{"compound": "RaMnTeO6", "space_group": "P312", "method": "r2SCAN+rVV10", "largest local magnetic moment (spin contribution) [μB]": 2.645}
{"compound": "rutile magnesium fluoride", "space_group": "P4_2/mnm", "system": "Bi atom occupying a Mg lattice site, 1 of 8 replaced", "method": "HSE06", "remark": "doubtful: differences from other cells or methods may come from unequal k-meshes, smearings or other settings", "largest local magnetic moment (spin contribution) [μB]": 0.212}
{"compound": "sodium bismuthide (Na3Bi)", "space_group": "P-3c1", "system": "Si atom occupying a Bi lattice site, 1 of 6 replaced", "method": "PBEsol", "remark": "doubtful: differences from other cells or methods may come from unequal k-meshes, smearings or other settings", "largest local magnetic moment (spin contribution) [μB]": 0.330}
{"compound": "CeLuGa2O6", "space_group": "R32", "method": "r²SCAN", "largest local magnetic moment (spin contribution) [μB]": 0.969, "median photon energy of the optical transitions [eV]": 9.325}
{"compound": "CrGe2F6", "space_group": "P-1", "system": "2D sheet, layer count 2", "method": "BEEF-vdW", "largest local magnetic moment (spin contribution) [μB]": 3.737}
{"compound": "RuAgF6", "space_group": "R-3", "method": "PBEsol", "largest local magnetic moment (spin contribution) [μB]": 1.988}
{"compound": "tetragonal strontium cobalt tungstate(100) surface", "system": "11.0 Å thick film", "method": "HISS", "remark": "not the ground state", "largest local magnetic moment (spin contribution) [μB]": 2.647}
{"compound": "Y2MnZrS6", "space_group": "R3", "method": "LDA", "largest local magnetic moment (spin contribution) [μB]": 4.382}
{"compound": "InCrGaF6", "space_group": "C2", "method": "r2SCAN+rVV10", "largest local magnetic moment (spin contribution) [μB]": 3.333}
{"compound": "Ba2LaRuO6", "space_group": "R-3", "method": "PBEsol", "largest local magnetic moment (spin contribution) [μB]": 1.948, "expt.": "Ba2LaRuO6 (P-1): ordered moment = 1.96 μB (powder, for Ru, neutron diffraction)"}
{"compound": "GdBi2O4Cl", "space_group": "P4/mmm", "method": "PBEsol", "largest local magnetic moment (spin contribution) [μB]": 6.819}
{"compound": "Na2MoF6", "space_group": "P-31m", "method": "HSE06", "largest local magnetic moment (spin contribution) [μB]": 1.736}
{"compound": "Rb2LiVBr6", "space_group": "P-3m1", "method": "HSE06", "largest local magnetic moment (spin contribution) [μB]": 1.931}
{"compound": "NaLiReI6", "space_group": "P312", "method": "LDA", "remark": "not the ground state", "largest local magnetic moment (spin contribution) [μB]": 2.030}
{"compound": "Mn4ZnGaC2", "space_group": "P-6m2", "method": "rev-vdW-DF2", "remark": "doubtful: the result may owe much to the strain of another method's geometry", "largest local magnetic moment (spin contribution) [μB]": 2.161}
{"compound": "cubic CsVF3", "method": "r2SCAN+D3(BJ)", "largest local magnetic moment (spin contribution) [μB]": 2.455}